Compound, Symmetry, System, experimental value, Theory, Atomic volume [Å^3/atom]
monoclinic Sc2BiTe, "C2/m, monoclinic", -, -, PET-OMAD-S (machine-learned potential), 25.2
MnP-type NiSi, Pnma, -2% uniaxial strain along [001], unstrained NiSi (Pnma): volume 12.09 Å³/atom (diffraction), HSE06, 11.7
MgCdZn2S4, Amm2, -, -, LDA, 21.0
tetragonal SrAl2S4, "I422, tetragonal", +1.6% equibiaxial strain in (110), -, LDA, 22.4